First-principles data

Crystal & Symmetry & System & Method & Remark & Result & experiment \\
\hline
magnesium acetylide & P4₂/mnm & tellurium substitutional on magnesium, 6.25% Te-doped & GGA-PBEsol & - & calculated maximum gap around the Fermi energy 0.806 eV; calculated electronic gap between occupied and empty levels 0.806 eV & - \\
Al₄CdSb₄S & Cm & bismuth substitutional on antimony (site 2 of 4), sublattice concentration 1/12 & HSE & - & calculated maximum gap around the Fermi energy 1.223 eV; calculated electronic gap between occupied and empty levels 1.223 eV & - \\
3R-copper indium oxide & - & iron substitutional on indium, sublattice concentration 1/7 & GGA-PBEsol & - & calculated maximum gap around the Fermi energy 0.358 eV; calculated electronic gap between occupied and empty levels 0.358 eV & - \\
ZnBe₂Te₃ & Cc & neutral missing beryllium atom (site 2 of 2), 36-site supercell & HSE & doubtful: a hybrid seldom loses a moment, so this one has probably kept a false state from its start & calculated maximum gap around the Fermi energy 2.576 eV; calculated electronic gap between occupied and empty levels 0.000 eV; net spin magnetization integrated over the cell 0.000 μB; maximum site-projected spin moment 0.021 μB & - \\
Al₄PAsSb₂ & I4̄ & neutral missing aluminum atom, 40-site supercell & r²SCAN & - & calculated maximum gap around the Fermi energy 0.944 eV; calculated electronic gap between occupied and empty levels 0.000 eV & - \\
Cd₂OS & Pnma & copper substitutional on cadmium (4-fold site), sublattice concentration 1/16 & DD-RSH-CAM & - & calculated maximum gap around the Fermi energy 1.583 eV; calculated electronic gap between occupied and empty levels 1.583 eV; net spin magnetization integrated over the cell 1 μB; maximum site-projected spin moment 0.891 μB & - \\
delafossite CuScO₂ & R3̄m & - & B1WC & - & calculated maximum gap around the Fermi energy 3.549 eV; calculated electronic gap between occupied and empty levels 3.549 eV & optical gap 3.88 eV (3-layer polytype, powder, UV-vis absorption spectra) \\
ferroelectric lithium niobate & R3c & selenium substitutional on oxygen, sublattice concentration 1/24 & HSE & doubtful: the cell isn't fully relaxed & calculated maximum gap around the Fermi energy 2.749 eV; calculated electronic gap between occupied and empty levels 2.749 eV & undoped LiNbO3 (R3c): optical gap 3.79 eV \\
Bi3InSe6 & Cm & - & HSE06+D3(BJ) & - & calculated maximum gap around the Fermi energy 1.004 eV; calculated electronic gap between occupied and empty levels 1.004 eV & Bi1.5In0.5Se3 (alloy, R-3m): band gap 0.6 eV (film, optical) \\
Al₄GaIn₃N₈ & Cm & neutral missing aluminum atom (site 3 of 4), 32-site supercell & B3LYP & doubtful: the moment doesn't fit the electron count, so bands are partly filled on this k-mesh & calculated maximum gap around the Fermi energy 1.598 eV; calculated electronic gap between occupied and empty levels 0.000 eV; net spin magnetization integrated over the cell 2.5 μB; maximum site-projected spin moment 0.499 μB & - \\
In₄Se₃S & Imm2 & antimony substitutional on selenium (site 1 of 3), sublattice concentration 1/12 & HSE06+D3(BJ) & doubtful: the moment doesn't fit the electron count, so bands are partly filled on this k-mesh & calculated maximum gap around the Fermi energy 0.598 eV; calculated electronic gap between occupied and empty levels 0.000 eV; net spin magnetization integrated over the cell 0.750 μB; maximum site-projected spin moment 0.219 μB & - \\
GeSi₃ & Pm & - & r²SCAN & - & calculated maximum gap around the Fermi energy 0.417 eV; calculated electronic gap between occupied and empty levels 0.417 eV & - \\
Ca₃Sb₂S₄Te₂ & R3̄m & arsenic substitutional on sulfur (next to 3 Ca and 3 Sb), sublattice concentration 1/16 & r²SCAN+D4 & - & calculated maximum gap around the Fermi energy 1.122 eV; calculated electronic gap between occupied and empty levels 0.048 eV & - \\
CrLiRbO₄ & P6₃ & zinc substitutional on lithium, sublattice concentration 1/6 & GGA-PBEsol & - & calculated maximum gap around the Fermi energy 2.853 eV; calculated electronic gap between occupied and empty levels 0.000 eV & - \\
Sn₃S₄Se₂ & - & neutral missing selenium atom in a sheet, 36-site supercell & MS-PBEl & - & calculated maximum gap around the Fermi energy 1.295 eV; calculated electronic gap between occupied and empty levels 0.000 eV & - \\
MnCs₃I₅ & I4/mcm & - & HSE & - & calculated maximum gap around the Fermi energy 4.306 eV; calculated electronic gap between occupied and empty levels 4.306 eV; maximum site-projected spin moment 4.598 μB & - \\
A-lanthanum oxide & - & europium substitutional on lanthanum, sublattice concentration 1/18 & HSE06+SOC & doubtful & calculated maximum gap around the Fermi energy 3.498 eV & undoped La2O3 (hexagonal, P-3m1): band gap 5.8 eV \\
AlGa₅P₂Sb₄ & P1 & neutral missing gallium atom (site 2 of 3), 24-site supercell & r²SCAN & - & calculated maximum gap around the Fermi energy 0.481 eV; calculated electronic gap between occupied and empty levels 0.000 eV & - \\
Ga5Al2Sb7 & R3m & neutral Ga-on-Sb antisite (site 1 of 7), 42-atom cell & HSE & - & calculated maximum gap around the Fermi energy 0.368 eV; calculated electronic gap between occupied and empty levels 0.000 eV & - \\
tetragonal SrTiO3 & I4/mcm & Pt substituting for Ti, 1 in 8 & MS-B86bl & - & calculated maximum gap around the Fermi energy 2.032 eV; calculated electronic gap between occupied and empty levels 2.032 eV & undoped SrTiO3 (perovskite, I4/mcm): band gap 3.26 eV (single crystal, 3 K, optical absorption) \\
cotunnite-type MnF2 & Pnma & neutral Mn vacancy, 24-atom cell & r²SCAN+rVV10 & not the ground state & calculated maximum gap around the Fermi energy 1.505 eV; calculated electronic gap between occupied and empty levels 0.363 eV & undoped MnF2 (rutile, P42/mnm): band gap 9.0 eV \\
cadmium diphosphide & Pna2₁ & platinum substitutional on phosphorus (site 1 of 2), sublattice concentration 1/32 & r²SCAN & - & calculated maximum gap around the Fermi energy 1.053 eV; calculated electronic gap between occupied and empty levels 0.000 eV & undoped CdP2 (P43212): band gap 2.02 eV (single crystal, 293 K) \\
RhAgGeS₄ & Imma & neutral missing germanium atom, 28-site supercell & DD-r²SCANH & doubtful: the moment doesn't fit the electron count, so bands are partly filled on this k-mesh & calculated maximum gap around the Fermi energy 0.447 eV; calculated electronic gap between occupied and empty levels 0.000 eV; net spin magnetization integrated over the cell 1.501 μB; maximum site-projected spin moment 0.354 μB & - \\
Mo₃Ni₂O₈ & P6₃mc & - & HSE & - & calculated maximum gap around the Fermi energy 2.843 eV; calculated electronic gap between occupied and empty levels 2.843 eV; maximum site-projected spin moment 1.746 μB & band gap 1.7 eV (polar hexagonal A2Mo3O8 (kamiokite type), single crystal, optical transmittance), ordered moment 1.1 μB (hexagonal, polar honeycomb M2Mo3O8 type, single crystal, for Ni, 2 K, single-crystal neutron diffraction) \\
IGZO & R3m & - & HSE & - & calculated maximum gap around the Fermi energy 3.009 eV; calculated electronic gap between occupied and empty levels 3.009 eV & InGaZnO4 (R-3m): band gap 3.5 eV (single crystal) \\
wurtzite-stannite copper zinc silicon sulfide & - & antimony substitutional on silicon, sublattice concentration 1/4 & evGW0@r²SCAN & - & calculated maximum gap around the Fermi energy 1.045 eV; calculated electronic gap between occupied and empty levels 0.663 eV & undoped Cu2ZnSiS4 (orthorhombic, wurtzite-derived, Pmn21): band gap 3.04 eV \\
CuNaRbP & P2₁/m & neutral antisite rubidium on the sodium sublattice, 32-site supercell & HSE & - & calculated maximum gap around the Fermi energy 1.576 eV; calculated electronic gap between occupied and empty levels 1.576 eV & - \\
PtSn₄S₂Se₈ & P3m1 & - & HSE & - & calculated maximum gap around the Fermi energy 0.676 eV; calculated electronic gap between occupied and empty levels 0.676 eV & - \\
WMoS2Te2 & P-3m1 & neutral Te vacancy (site 2 of 2), 48-atom cell & r²SCAN0 & - & calculated maximum gap around the Fermi energy 0.338 eV; calculated electronic gap between occupied and empty levels 0.338 eV & - \\
barium indate & C2/m & gallium substitutional on indium, sublattice concentration 1/8 & HISS & doubtful: the cell isn't fully relaxed & calculated maximum gap around the Fermi energy 4.208 eV; calculated electronic gap between occupied and empty levels 4.208 eV & Ba2In2O5 (Ima2): optical gap 2.94 eV (at an unstated temperature, by diffuse reflectance spectroscopy, on a polycrystal) \\
Pb₂SrO₂Cl₂ & C2/m & neutral missing oxygen atom, 28-site supercell & HSE & - & calculated maximum gap around the Fermi energy 1.764 eV; calculated electronic gap between occupied and empty levels 1.691 eV & - \\
InIrMg₂O₆ & R3 & nickel substitutional on iridium, sublattice concentration 1/4 & LC-ωPBE & not the ground state; doubtful & calculated maximum gap around the Fermi energy 2.553 eV & - \\